compound & space group & theory & volume per atom [A^3/atom] & experiment \\
\hline
Pd4Ag5 & I4/mmm & r2SCAN & 16 & - \\
HfPdSi & Pnma, No. 62 & r2SCAN & 16 & volume = 16.05 Å³/atom (diffraction) \\
Zn2Te3O8 & C2/c & r2SCAN+rVV10 & 14 & volume = 14.82 Å³/atom (diffraction) \\
AsSe2 & C2 & vdW-DF-cx & 24 & - \\
Mn$_{16}$PtCr$_7$O$_{32}$ & P-1, No. 2 & HSE06 & 11 & - \\
Zn$_{16}$Hf$_7$WO$_{32}$ & C2/m, No. 12 & r2SCAN & 13 & - \\
Ca$_2$CuZn$_2$P$_3$ & P6$_3$/mmc, No. 194 & r2SCAN & 19 & volume = 19.04 Å³/atom (diffraction) \\
AgHg2GaSe4 & I-42m & r2SCAN & 27 & - \\